PET-OMat-S (machine-learned potential) predicts that Co3Ge2Hf3Si (space group #174) has a lowest ω_opt(Γ) (< 0 if imaginary) of 57.40 cm^-1.
PET-OMat-S (machine-learned potential) predicts that SbGaAsN (space group I212121) (remark: without LO-TO splitting) has an ω_max(Γ) of 595 cm^-1.
GGA-PBEsol predicts that Ag2Mn3O8V (space group #166) has a volume per atom of 11 Å3/atom.
GGA-PBE predicts that O4SiZr (space group #65) (external pressure of 6 GPa) has a volume per atom of 10 Å3/atom. In experiments on O4SiZr (I41/amd) at ambient pressure, the volume is 10.93 Å³/atom (diffraction).
GGA-PBEsol gives Al3V3P8 (space group R3) a volume per atom of 21 Å3/atom.
SevenNet-l3i5 (machine-learned potential) predicts that Ga3O6Sc (space group #146) has a lowest ω_opt(Γ) (< 0 if imaginary) of 145.4 cm^-1.
GGA-PBE gives CoCuIn (space group #156) (+1% equibiaxial strain in (0001), other strain components zero) an average DOS within approximately ±0.2 eV of the Fermi level of 0.759 states/eV per atom.
PET-OMAD-S+D3(BJ) (machine-learned potential) predicts that BaHfS3 (space group P4mm) has a heat of formation of -2.0 eV atom⁻¹.
GGA-PBE predicts that AgAuCe4Cu2 (space group #47) has a length of lattice vector a of 4.224 angstrom, a cell parameter along the b axis of 6.449 angstrom, a c-axis length of 6.507 angstrom, a volumetric mass density of 9.297 g/cm3 and a mean nearest-neighbour distance of 2.965 angstrom.
GGA-PBE predicts that CNNbTa (space group #123) (+3% [001] uniaxial strain) has a volume per atom of 11 Å3/atom.
SCAN predicts that BrSSb (space group #62) has a theoretical Eg of 1.8 eV. Experiment gives BrSSb (Pnma) an optical gap of 2.22 eV (optical absorption).
GGA-PBE gives CSiTi2 (space group #166) (external pressure of 2 GPa) an average DOS within approximately ±0.2 eV of the Fermi level of 0.461 states/eV per atom.
r²SCAN gives Hf2O6PbSn (space group #38) a length of lattice vector a of 8.167 angstrom, a cell parameter along the b axis of 5.832 angstrom, a c-axis length of 5.942 angstrom, a volumetric mass density of 9.139 g/cm3, a mean nearest-neighbour distance of 2.072 angstrom and a minimum first-shell distance around Sn of 2.154 angstrom.
PET-OMAD-S+D3(BJ) (machine-learned potential) predicts that TeSe5 (space group C2) (at 4.5 GPa) has a volume per atom of 22 Å3/atom.
PET-OMat-S (machine-learned potential) predicts that NbO8TiV2 (space group #6) (+1.5% [001] uniaxial strain) (remark: doubtful: it relaxed to a cell whose proportions differ from the given one's by over 8%) has a volume per atom of 18 Å3/atom.
GW (G₀W₀@PBEsol) gives Sr2TlAsI2 (space group P-6m2) (+2.25% biaxial strain in the (0001) plane, other dimensions held) a theoretical min. direct gap of 1.349 eV.
HSE06@PBE gives Cl6Cs2InLi (space group #123) (biaxially strained by +0.8% in the (001) plane) a theoretical Eg of 2.3 eV.
GGA-PBEsol gives In3PSb2 (space group #156) an elastic constant C33 of 90.80 GPa, an elastic constant C44 of 20.01 GPa, a Hill-averaged Poisson ratio of 0.301, an empirically estimated Vickers hardness of 3.342 GPa, a longitudinal sound speed in the polycrystalline material of 3.773 km s⁻¹ and a S-wave velocity of the polycrystalline material of 2.015 km s⁻¹.
MACE-MPA-0 (machine-learned potential) predicts that GaLuO3 (space group #161) has a Hill-averaged shear modulus GH of 66.80 GPa, a modulus of elasticity (Hill average) of 174.7 GPa, an elastic constant C11 of 285.4 GPa, an elastic constant C12 of 149.4 GPa, an elastic constant C13 of 89.18 GPa and an elastic constant C33 of 189.4 GPa.
GGA-PBE gives N2W (space group #227) a lowest ω_opt(Γ) (< 0 if imaginary) of 78.26 cm^-1 and a signed birefringence (nε − nω) of 0.000.
DFT-LDA predicts that ScInN2 (space group C2/m) has a volume per atom of 12 Å3/atom.
PET-OMat-S (machine-learned potential) gives As3GaIn2 (space group #186) an energy per atom referenced to the P3m1-ordered phase with 33% unlike pairs of 0.171 meV per atom.
GGA-PBEsol gives a 2D form of GeSSe an average DOS within approximately ±0.2 eV of the Fermi level of 0.162 states/eV per atom.
AM05 predicts that AlInO3 (space group #161) (+1.6% equibiaxial strain in (0001), other strain components zero) has a theoretical min. direct gap of 2.234 eV.